Simulation summary

At the rev-vdW-DF2 level, a free-standing 2D crystal of 1T-TiSe₂ (thickness of 2 layers) shows a density of electronic states g(E) within roughly 0.2 eV on either side of the Fermi level of 0.288 states/eV per atom. At the MACE-MPA-0 (machine-learned potential) level, the (010) monoclinic Na₃In₂CoO₆ surface (space group C2/m) (9.4 Å thick) shows a surface energy γ of 1.23 J m-2. At the TPSS level, a Hg-for-Al substitution (site 2 of 2) in rhombohedral ScInAl₂S₆ (space group R3) (12.5% Hg substitution) (remark: doubtful) shows a net magnetic moment of the simulation cell (spin only) of 0.056 μ_B and a maximum local spin moment of 0.005 μ_B. At the GGA-PBE level, orthorhombic TaW₂ (space group Fmmm) shows a density of electronic states g(E) within roughly 0.2 eV on either side of the Fermi level of 0.441 states/eV per atom and a Fermi-surface average of v_F of 7.962 10⁵ m/s. At the GFN1-xTB (tight binding) level, an In-for-Si substitution in tetragonal ordered Ge₀.₇₅Si₀.₂₅ (space group P-4m2) (1 out of 16) shows a calculated E_LUMO − E_HOMO of 0.000 eV. According to DFT-LDA, a free-standing 2D crystal of CdI2-type HfSe₂ (thickness of 2 layers) has a calculated lowest direct bandgap of 1.283 eV. In the lab, bulk HfSe2 (1T, P-3m1) shows a smallest direct gap of 2.02 eV (reflectivity). According to GGA-PBEsol, a neutral O interstitial in orthorhombic Zr₃NbN₄ (space group Cmmm) (supercell of 32 atoms) has a density of electronic states g(E) within roughly 0.4 eV on either side of the Fermi level of 0.336 states/eV per atom. According to HSE06@PBE, tetragonal MgTaNbO₆ (space group P-42₁m) has a calculated widest band gap in the vicinity of the Fermi level of 4.371 eV and a calculated E_LUMO − E_HOMO of 4.371 eV.